{"compound": "ZrNiSi₄", "space_group": "R3̄m", "method": "DFT-r2SCAN", "density [g/cm³]": 4.651, "mean distance to the nearest neighbour [Å]": 2.377, "lattice constant a [Å]": 3.692, "lattice constant c [Å]": 23.80, "mean distance from the Zr site to its 8 nearest neighbours [Å]": 2.777}
{"compound": "ScAlCO", "space_group": "R-3m", "method": "DFT-r2SCAN", "lattice constant a [Å]": 3.274, "lattice constant c [Å]": 30.12, "density [g/cm³]": 3.562, "mean distance to the nearest neighbour [Å]": 1.990, "measured": "a = 3.26, c = 30.116 Å (293 K, diffraction)"}